First-principles data

Within SevenNet-0 (machine-learned potential), orthorhombic potassium zinc oxide K2ZnO2 [Ibam] is found to have a ΔE_f of -1.35 eV per atom.
Within HSE, rhombohedral intermetallic BaIr2Ru [R3m] is found to have a ΔE_f of 0.14 eV per atom.
monoclinic ZnIn2SeS3 [Cm] was studied in r²SCAN, where its ΔE_f equals -0.82 eV per atom.
monoclinic BaHfAs2O8 [C2/m] was studied in SevenNet-0 (machine-learned potential), where its ΔE_f equals -2.27 eV per atom.
tetragonal Pb4S3Se [P4/mmm] was studied in MACE-MPA-0 (machine-learned potential), where its ΔE_f equals -0.55 eV per atom.
Within GGA-PBEsol, tetragonal hafnium titanate [I-4m2] is found to have a ΔE_f of -3.30 eV per atom. As measured, HfTiO4 (orthorhombic alpha-PbO2 type, disordered, Pbcn) has a formation enthalpy of -2034 kJ/mol (powder, 298 K, oxide-melt solution calorimetry with tabulated oxide enthalpies).
Within MACE-MPA-0 (machine-learned potential), rhombohedral Pb7S5SeTe [R3m] is found to have a ΔE_f of -0.52 eV per atom.
triclinic strontium zinc mercury arsenide Sr4Zn3HgAs4 [P1] was studied in DFT-LDA (remark: doubtful: it includes the strain energy of another functional's geometry), where its ΔE_f equals -0.78 eV per atom.
rhombohedral Ir4SeS3F4 [R3m] was studied in rVV10, where its ΔE_f equals -0.88 eV per atom.
Within GGA-PBEsol, monoclinic PbHg4S3Se2 [C2/m] is found to have a ΔE_f of -0.19 eV per atom.
rhombohedral aluminium monoxycarbide [R-3m] was studied in DFT-LDA (remark: doubtful: it includes the strain energy of another functional's geometry), where its ΔE_f equals -1.44 eV per atom.
Within SCAN+rVV10, rhombohedral strontium silver lead chloride SrAg2PbCl6 [R-3] is found to have a ΔE_f of -1.46 eV per atom.
SrZn5 [P6/mmm] was studied in r²SCAN-L, where its ΔE_f equals -0.22 eV per atom.
monoclinic intermetallic Ta3NbAl4 [Pm] was studied in GGA-PBEsol, where its ΔE_f equals -0.20 eV per atom.
orthorhombic lithium tin sulfide Li2SnS3 [Imm2] was studied in DFT-LDA, where its ΔE_f equals -1.02 eV per atom.
orthorhombic BaCaMg2Au4Sn2 [C222] was studied in HSE, where its ΔE_f equals -0.59 eV per atom.
Within MACE-MPA-0 (machine-learned potential), tetragonal Zr3HfCN3 [I4mm] is found to have a ΔE_f of -1.60 eV per atom.
tetragonal strontium silver iridium germanide SrAgIrGe2 [I-4m2] was studied in vdW-DF-cx (remark: doubtful: it includes the strain energy of another functional's geometry), where its ΔE_f equals -0.38 eV per atom.
Within PET-OMat-S (machine-learned potential), tetragonal barium iridium antimonide BaIr2Sb2 [I4/mmm] is found to have a ΔE_f of -0.46 eV per atom.
cubic intermetallic SrCu5 [F-43m] was studied in r²SCAN+SOC, where its ΔE_f equals 0.09 eV per atom.
Within DFT-LDA, trigonal Zr3S4Se2 [P31m] is found to have a ΔE_f of -1.59 eV per atom.
Within HSE, tetragonal intermetallic TaPd [P4/nmm] is found to have a ΔE_f of -0.50 eV per atom.
Within MACE-MPA-0 (machine-learned potential), tetragonal cesium beryllium phosphide CsBe4P3 [P4/mmm] is found to have a ΔE_f of -0.35 eV per atom.
monoclinic Pd4Si3Ge [Pm] was studied in GGA-PBEsol, where its ΔE_f equals -0.59 eV per atom.
tetragonal KNa2AsO4 [I-42m] was studied in HSE, where its ΔE_f equals -1.80 eV per atom.
Within GGA-PBEsol, orthorhombic Nb3WCN2 [Imm2] is found to have a ΔE_f of -0.80 eV per atom.
rhombohedral In6GaN2As5 [R3m] was studied in r²SCAN, where its ΔE_f equals -0.05 eV per atom.
RbLaTl2I6 [R3] was studied in WC, where its ΔE_f equals -1.41 eV per atom.
Within DFT-LDA, orthorhombic MgHg4SeTe4 [Imm2] (remark: doubtful: it includes the strain energy of another functional's geometry) is found to have a ΔE_f of -0.27 eV per atom.
monoclinic Li2HgSiS3Se [Cm] was studied in HSE, where its ΔE_f equals -0.93 eV per atom.
HfSe5 [Cmcm] was studied in r²SCAN+D3(BJ), where its ΔE_f equals -0.75 eV per atom.
LuCuGe [P63mc] was studied in MS0, where its ΔE_f equals -0.69 eV per atom.